C12H24HgI2O6 (C2/m): calculated and measured properties

Volume. In the lab it is 10.70 Å³/atom (293 K, diffraction). Calculations give 10.09 Å³/atom with r2SCAN+rVV10.